SevenNet-l3i5 (machine-learned potential) predicts that TiTe$_3$ (space group #123) (+2% biaxial strain in the (110) plane) has a cell volume per atom of 28 A^3/atom.
PBEsol predicts that FeAuSb$_4$ (space group #10) (+1.5% biaxial strain in the (001) plane) has a cell volume per atom of 23 A^3/atom.
PET-OMAD-S (machine-learned potential) gives La$_2$InTe (space group #63) a cell volume per atom of 32 A^3/atom.
r²SCAN+D3(BJ) gives CS$_{14}$ (space group #166) (at 6 GPa) a cell volume per atom of 20 A^3/atom. Measurements on CS14 (R-3m) at ambient pressure find a volume of 25.30 Å³/atom (diffraction).
HSE06 gives Ba$_2$Mg$_2$Sb$_3$ (space group #12) a cell volume per atom of 34 A^3/atom.
r²SCAN predicts that Sn2Cd2SeTe3 (space group I4/mmm) has a cell volume per atom of 29 A^3/atom.
HSE06 predicts that BaCF (space group #12) has a cell volume per atom of 22 A^3/atom.
HSE06 predicts that Sr$_2$CdZnO$_2$Se$_2$ (space group #156) has a cell volume per atom of 22 A^3/atom.
vdW-DF3-opt2 predicts that B$_4$NP$_2$As (space group #25) has a cell volume per atom of 15 A^3/atom.
HSE06 predicts that MgHg2Zn3Se6 (space group Pmm2) has a cell volume per atom of 26 A^3/atom.
LDA predicts that MnPtCu$_2$ (space group #123) has a cell volume per atom of 12 A^3/atom.
r²SCAN+D3(BJ) gives ZrScTi$_2$V$_2$Ru$_2$ (space group #115) a cell volume per atom of 16 A^3/atom.
PBEsol predicts that Pb$_2$Pd$_3$O$_5$ (space group #65) (at 15 GPa) has a cell volume per atom of 13 A^3/atom.
MACE-MPA-0 (machine-learned potential) predicts that MnFeCo$_2$Ni$_4$ (space group #25) has a cell volume per atom of 11 A^3/atom.
PET-OMat-S (machine-learned potential) predicts that cubic CsMnCl$_3$ has a cell volume per atom of 27 A^3/atom. As measured, CsMnCl3 (R3m) has a volume of 28.11 Å³/atom (diffraction).
PBEsol gives WTi2SiC4 (space group P3m1) a cell volume per atom of 12 A^3/atom.
r²SCAN+D3(BJ) gives ZnGa$_2$SiO$_6$ (space group #187) a cell volume per atom of 10 A^3/atom.
PBEsol gives Fe$_5$Pt$_4$Ni$_4$ (space group #87) (at 2 GPa) a cell volume per atom of 12 A^3/atom.
r²SCAN gives Zr4PtCu (space group I422) (+2% biaxial strain in the (100) plane) a cell volume per atom of 20 A^3/atom.
r²SCAN predicts that MoCu3Co2 (space group P-6m2) has a cell volume per atom of 12 A^3/atom.
PBEsol gives PuGa (space group I4/mmm) (+1.5% uniaxial strain along [110]) a cell volume per atom of 20 A^3/atom.
r²SCAN predicts that RaSb2O6 (space group P-31m) (+1.5% biaxial strain in the (0001) plane) has a cell volume per atom of 17 A^3/atom.
r²SCAN predicts that LaAuGa$_6$ (space group #123) (-3% biaxial strain in the (001) plane) has a cell volume per atom of 19 A^3/atom.
optB88-vdW gives Cs2PtF6 (space group P-3m1) a cell volume per atom of 18 A^3/atom.